Simulation summary

| compound | symmetry | case | functional | result | experiment |
|---|---|---|---|---|---|
| NdS2 (100) surface | #14 | - | r2SCAN+rVV10 | surface energy σ 0.78 J m-2 | - |
| spinel-type BeN4P2 | - | - | a calculation of effective masses (r2SCAN on HSE06's structure, without spin-orbit coupling) | VB1–VB2 splitting at the VBM 0.97 eV | - |
| Bi4La2Zn | #115 | - | r2SCAN | bulk modulus B 54 GPa | - |
| AgHg2GaS4 | I-42m | - | Boltzmann equation in r2SCAN | fractional contribution of intermode tunnelling to κ_ph at room temperature from the phonon Boltzmann equation in r2SCAN 36.11 %; κ_ph anisotropy ratio (max/min, 300 K, r2SCAN-BTE) 1.53; κ_lat along the lowest-conductivity axis (T = 300 K, r²SCAN) 0.276 W m-1 K-1; average frequency-normalised phonon linewidth at room temperature (Boltzmann transport, r2SCAN) 7.97 %; average lattice thermal conductivity at room temperature from the Boltzmann transport equation with r2SCAN 0.37 W m-1 K-1 | - |
| Co9Sc2Zr (0001) surface | #166 | - | r2SCAN | surface energy σ 2.05 J m-2 | - |
| O4Ti2V | #12 | temperature: 300 | Boltzmann equation in the hybrid HSE06 | average frequency-normalised phonon broadening at room temperature at the HSE06 level 1.0 %; fractional contribution of the wave-like channel to κ_ph at room temperature (BTE, HSE06 force constants) 1.47 % | - |
| AuInYb | #189 | - | r2SCAN | E_form -0.80 eV per atom | - |
| Ca3Ge3O12Sc2 garnet | - | - | r2SCAN | rigidity modulus 71 GPa; Young's modulus 180 GPa | - |
| Ni5SnZn2 | #139 | - | r2SCAN | net spin moment 0.00 μB/atom | - |
| CdGaNO | #31 | - | r2SCAN | electronic part of the relative permittivity at the r²SCAN level 5.69 | - |
| As3Se2 | #166 | - | r2SCAN+D4 | ρ_calc 5.60 g cm⁻³; formation energy ΔE_cp relative to the most competing phases 76 meV/atom; density of states at the Fermi level 0.41 per eV per atom | - |
| MoN2Ti (10-11) surface | #194 | - | r2SCAN | workfunction 3.88 eV | - |
| perovskite KO3Ta | - | temperature: 300 | Boltzmann equation in PET-MAD, on a structure that the potential relaxed and DFT didn't | mean LTC at room temperature (phonon Boltzmann equation, machine-learned force field) 5.47 W m-1 K-1; maximum directional lattice thermal conductivity κ_lat at room temperature (BTE with MLIP force constants) 5.47 W m-1 K-1; phonon thermal conductivity κ_ph in the direction where it is lowest, from the Boltzmann equation with an ML potential at room temperature 5.47 W m-1 K-1; ratio of maximum to minimum directional lattice thermal conductivity at room temperature from the Boltzmann transport equation with a machine learning interatomic potential 1.00; Tr(κ_L)/3 of the isotope-pure crystal at room temperature from the phonon Boltzmann equation with an ML interatomic potential 5.48 W m-1 K-1; MLIP-predicted mean relative line width of the phonon modes at room temperature from the Peierls-Boltzmann equation 6.42 % | thermal conductivity 13.4 W/(m K) (300 K, 3-omega) |
| Mg3O6W | #148 | temperature: 300 | Boltzmann equation in PET-MAD, on a structure that the potential relaxed and DFT didn't | off-diagonal fraction κ_OD/κ_L at room temperature (phonon Boltzmann transport, MLFF) 22.68 %; relative contribution of four-phonon processes to the scattering of heat-carrying modes at room temperature, from the Boltzmann transport equation with a machine-learned potential 6.9 %; Λ_50 at room temperature (phonon BTE, MLIP) 18.1 nm; aa component of the lattice thermal conductivity tensor at room temperature (phonon Boltzmann equation, ML interatomic potential) 3.36 W m-1 K-1; κ_L along b at room temperature (BTE, MLIP) 3.36 W m-1 K-1; lattice contribution to the c-axis thermal conductivity at room temperature from Boltzmann transport theory with a machine learning potential (MLP) 3.47 W m-1 K-1 | - |
| GeO3Sr | #221 | - | r2SCAN | atomic volume 11.0 Å³ per atom | GeO3Sr (C2/c): volume 15.91 Å³/atom (293 K, diffraction) |
| Sc2TeI2 | R-3m | - | r2SCAN+D4 | rigidity modulus 11 GPa; Young's modulus 29 GPa | - |